Ti2AlC MAX phase (P63/mmc, no. 194) | AM05 | stiffness matrix element C33 286 GPa | stiffness matrix element C44 117 GPa | stiffness matrix element C66 128 GPa
tetragonal scheelite BiVO4, r2SCAN-optimized structure | r²SCAN with independent particles and HSE06's gap | optical dielectric constant 6.11
LaAuSb2 (P4/nmm, no. 129) | r²SCAN+rVV10 | volume 26 Å³/atom; vs experiment: volume 25.66 Å³/atom (diffraction)
1T-HfTe2 (P-3m1) | rev-vdW-DF2 | longitudinal wave velocity v_l 2.66 km s⁻¹ | transverse speed of sound 1.63 km s⁻¹ | Θ_D 169 K
Hf3Ge2 (P4/mbm) | SCAN | lattice constant a 7.086 Å | lattice parameter c 3.639 Å; vs experiment: a = 7.06, c = 3.72 Å (U3Si2 type)
orthorhombic YFeO3 (Pnma, no. 62) | PBE0 | optical dielectric constant 4.92
CuSCN (Pbca, no. 61) | DFT (r2SCAN) | ΔH_f 0.1 eV per atom
La3CuGeSe7 (P63, no. 173) | vdW-DF3-opt2 | volume 25 Å³/atom; vs experiment: volume 25.46 Å³/atom (diffraction)
TmPt2 (Fd-3m, no. 227) | vdW-DF3-opt2 | lattice constant a 7.587 Å; vs experiment: a = 7.556 Å (MgCu2 type (C15))
α-Ta2C | MACE-MPA-0 (a learned potential that was trained on PBE), at its own relaxed structure and not DFT's | volume 14 Å³/atom; vs experiment: volume 13.77 Å³/atom (293 K, diffraction)
diamond-cubic Ge (Fd-3m) | HSEsol | Θ_D 382 K; vs experiment: Debye temperature 378 K (diamond)
half-Heusler HfCoSb (F-43m) | LAK | lattice constant a 6.109 Å; vs experiment: a = 6.038 Å